DFT results

HSE06+D3 gives brucite Mg(OH)2 (P-3m1) a volume per atom of 7.7 Å3/atom. In experiments on it, the volume is 8.20 Å³/atom (diffraction).